Crystal  Space group  lab value  Method  Volume [Å³ per atom]
C3O2  Cmc21  -  r2SCAN+rVV10  10.4
Nb2Rh6B  P-3m1, No. 164  -  r²SCAN  13.8
U2Mo3Si4  P2_1/c, No. 14  -  r²SCAN  16.9
Na3ScZrSe5  Cm, No. 8  -  vdW-DF3-opt2  23.0
Li3CuO2  Pnnm  -  r2SCANh  9.9
TaOs6Ir3  P2_1/m, No. 11  -  r²SCAN  14.3
diaspore-type ScO(OH)  -  -  r2SCAN+rVV10  9.8
SrP2N4  C2  -  r²SCAN  12.3
VRu  Pmma, No. 51  VRu (Pm-3m): volume 13.37 Å³/atom (diffraction)  r²SCAN  13.4
CsRh3PbS2  R-3m, No. 166  -  r²SCAN  26.6
SiAs2  P-31m, No. 162  SiAs2 (Pa-3): volume 18.21 Å³/atom (diffraction)  r2SCAN+rVV10  22.2
half-Heusler LuPtSb  F-43m, No. 216  -  r2SCAN+rVV10  22.5
quadruple perovskite YCu3Co4O12  -  -  r2SCAN+U  8.9
Y7Pt3  P6_3mc, No. 186  -  r²SCAN  27.0
CoP4  P2_1/c, No. 14  -  r²SCAN  14.3
Hf6Os8Be15  Fm-3m, No. 225  -  r²SCAN  12.7